Calculated properties

rhombohedral WS2, 2D sheet, thickness of 2 layers
functional: PBE+D3(BJ)
remark: doubtful
ionisation energy: 5.2 eV
measured: WS2 (R3m): ionisation energy = 5.74 eV (film, 1 layer)

Ag2In (11-20) [R-3m], film thickness 7.8 Å
functional: r2SCAN
density of states within about 0.2 eV of the Fermi energy: 0.294 states/eV per atom

Na2MoO4 [Fd-3m], W substituting for Mo, 1 in 4
functional: r2SCAN
lattice parameter a: 9.073 Å
average distance from the impurity site to the 4 nearest atoms: 1.784 Å
atomic volume change ΔΩ/Ω_0: 0.182 %

TiNb3Mo2C3 [P3m1], vanadium dopant on a titanium site, substitution level 1/4
functional: LAK
density of states within about 0.4 eV of the Fermi energy: 0.457 states/eV per atom

BN [P-6m2], sheet, 3 layers
functional: LDA
ionisation energy: 6.0 eV

hexagonal diamond (C), (0001) face, film thickness: 10.4 Å, termination: H
functional: LAK
electron affinity χ: 0.5 eV

NaAgO [F-43m], (110) surface, 10.1 Å film
functional: r2SCAN
remark: doubtful: it includes the strain energy of another functional's geometry
surface energy per unit area: 0.4 J m-2

GaSb, film, in (110) orientation,, ~9 Å thick, outermost Sb replaced by N
functional: PBE
density of states within about 0.2 eV of the Fermi energy: 0.633 states/eV per atom

ZB GaAs, neutral gallium-on-arsenic antisite defect, calculated in a cell of 54 atoms
functional: SCAN
remark: doubtful: the moment doesn't fit the electron count, so bands are partly filled on this k-mesh
total spin magnetic moment of the cell: 1.288 μB
maximum atom-resolved spin moment: 0.135 μB

TaSi2C3 (11-20) [P3m1], film thickness 7.9 Å
functional: LDA
remark: doubtful: it includes the strain energy of another functional's geometry
surface energy per unit area: 2.5 J m-2

Sn2S3Se [Pmc21], sheet, 1 layer
functional: PBE+D3(BJ)
remark: doubtful
electron affinity χ: 5.3 eV

Sn5Si3 [P-43m]
functional: PET-OMat-S (machine-learned potential)
arithmetic mean of the Voigt and Reuss shear moduli: 30.53 GPa
polycrystalline Young's modulus (Hill): 75.02 GPa
highest Gamma-point phonon wavenumber of the calculated cell: 316.5 cm^-1
mixing energy relative to Si and Sn in the Fd-3m structure: 145.4 meV per atom

Al2B4P3N3 [C2]
functional: MACE-MPA-0 (machine-learned potential)
volume: 11 Å3/atom

TiTaGe2Si2 [F222], (110) surface, 8.5 Å film
functional: r2SCAN
density of states within about 0.2 eV of the Fermi energy: 0.559 states/eV per atom

Cd4Te3Se [P-43m], iodine dopant on a selenium site, substitution level 1/4
functional: PBEsol
computed max. energy gap near E_F: 0.564 eV
computed HOMO-LUMO energy gap ΔE_HL: 0.000 eV

Pb6SSe3Te2 [Pm]
functional: HSE06
computed max. energy gap near E_F: 0.823 eV
computed HOMO-LUMO energy gap ΔE_HL: 0.823 eV

CoPt, (001) film, about 9 Å thick ({311} on the underlying cubic axes), with Ir for the outermost Pt
functional: PBEsol
⟨d_NN⟩: 2.490 Å
vertical distance between the top and bottom atoms: 7.195 Å
nearest-neighbour distance from a substitution site to the rest of the slab: 2.456 Å

LuIn3 (111) [Pm-3m], film thickness 5.2 Å
functional: LDA
remark: doubtful: it includes the strain energy of another functional's geometry
surface energy per unit area: 1.0 J m-2

alpha-MoSi2 [I4/mmm], (110) surface, 11.3 Å film
functional: PBE
DOS at the Fermi level: 0.330 states/eV per atom

Pd3B (001) [Pnma], film thickness 9.7 Å
functional: PBE
remark: doubtful: it includes the strain energy of another functional's geometry
surface energy per unit area: 1.4 J m-2

rock-salt BaS [Fm-3m], (110) surface, 20.2 Å film
functional: PBEsol
ionisation energy: 3.9 eV
measured: BaS (cubic, Fm-3m): ionisation energy = 4.9 eV (298 K, photoelectric threshold)

CuAl2S4, sheet
functional: PBEsol
lattice parameter a: 3.543 Å
vertical distance between the top and bottom atoms: 9.108 Å

rutile TiO2, tungsten dopant on a titanium site, substitution level 1/8
functional: PBEsol
remark: doubtful
total spin magnetic moment of the cell: 0.363 μB
maximum atom-resolved spin moment: 0.096 μB

VSnS4 [C2/m], 2D sheet, thickness of 2 layers
functional: PBE+D3(BJ)
density of states within about 0.2 eV of the Fermi energy: 0.389 states/eV per atom
spin polarisation in the vicinity of the Fermi level: 70.30 %
maximum atom-resolved spin moment: 0.700 μB

In2TeS, 2D sheet
functional: HSE06@PBE
remark: doubtful
electron affinity χ: 3.6 eV

MgZnO2 (110) [P4/mmm], film thickness 10.5 Å
functional: PBE
computed E_g: 1.4 eV
measured: Mg0.5Zn0.5O (alloy): band gap = 4.5 eV (film, metastable solid solution)

BiTaO4 (110) [I4_1/amd], film thickness 7.9 Å
functional: HSE06@PBE
computed E_g^dir: 4.432 eV
measured: bulk BiTaO4 (P-1): band gap = 3.06 eV (powder, UV-vis diffuse reflectance)

PtGeO3 [Cc]
functional: PBEsol
smallest interatomic separation: 1.896 Å

Cd4HgSTe4 [Imm2]
functional: Stillinger-Weber (force field)
B_0: 47 GPa

TaFeP (001) [Pnma], film thickness 6.9 Å
functional: PBEsol
remark: doubtful
E_vac − E_F: 4.3 eV

HfTiO4 [P2_1/m], neutral hafnium vacancy defect, relative to the pure elements, supercell of 24 atoms
functional: SevenNet-l3i5 (machine-learned potential)
remark: doubtful: it relaxed to a cell whose proportions differ from the given one's by over 8%
energy of formation: 15.7 eV

Cs2O (11-20) [R-3m], film thickness 6.4 Å
functional: PBE
electron affinity χ: 1.6 eV
measured: Cs2O (R-3m): electron affinity = 0.6 eV (approximate)